Within DFT-PBEsol, hexagonal KLiTe2 (P63/mmc) (at p = 1.5 GPa) is found to have a volume of 31.6 Å³ per atom.

beta-lithium antimonide was studied in DFT-PBEsol, where its volume equals 17.1 Å³ per atom. As measured, it has a volume of 17.75 Å³/atom (diffraction).

Be3ZnS3Se (R3m) was studied in DFT (r2SCAN), where its lowest optical-branch frequency at the BZ center (negative for an imaginary mode) equals 70.92 cm-1, its average ε_∞ equals 5.287, its n_avg (long-wavelength limit, mean over directions) equals 2.299 and its linear birefringence (e-ray index minus o-ray index) equals 0.020.

WSnS3Se (P3m1) (+2% biaxial strain in the (0001) plane) was studied in vdW-DF-C09, where its DOS near E_F (about ±0.2 eV) equals 0.259 states/eV per atom.

Within DFT (r2SCAN), monoclinic LuScTa2O8 (P2) is found to have a formation energy of -3.56 eV atom⁻¹.

rhombohedral PbCdSeTe (R3m) (at p = 6 GPa) was studied in MACE-MPA-0 (machine-learned potential), where its volume equals 26.4 Å³ per atom.

cubic perovskite barium iridate was studied in DFT-PBEsol (remark: doubtful), where its maximum local spin moment equals 0.000 μ_B.

Within DFT-PBEsol, tetragonal TaTiRu3Co3 (P4mm) (-3% (001) biaxial strain) is found to have a DOS near E_F (about ±0.2 eV) of 1.141 states/eV per atom, an E_strained − E_unstrained of 27.07 meV/atom and a mean biaxial stress (tension positive) of -11.59 GPa.

Within DFT-PBE, Ru5Pt3 (Pmm2) (+2% uniaxial strain along [100]) is found to have a DOS near E_F (about ±0.2 eV) of 1.188 states/eV per atom, an E_strained − E_unstrained of 5.463 meV/atom and a σ_uniaxial (tensile > 0) of 5.812 GPa.

Within PBE+U, orthorhombic CsCoHfO4 (Imm2) is found to have a calculated E_CBM − E_VBM over the mesh k-points only (may exceed the true E_g, taken as 0 if below 0.1 eV) of 1.60 eV.

orthorhombic Ge2SiN4 (Imma) (under biaxial strain of -3% in the (001) plane, other dimensions fixed) was studied in DFT-PBE, where its average nearest-neighbor distance equals 1.872 Å, its shortest bond length from Ge to its first coordination sphere equals 1.849 Å and its d_max from Ge to its first coordination shell equals 1.991 Å.

Within DFT-PBE, Nb4CN3 (P-3m1) (-0.8% biaxial strain in the (11-20) plane) is found to have a volume of 10.8 Å³ per atom.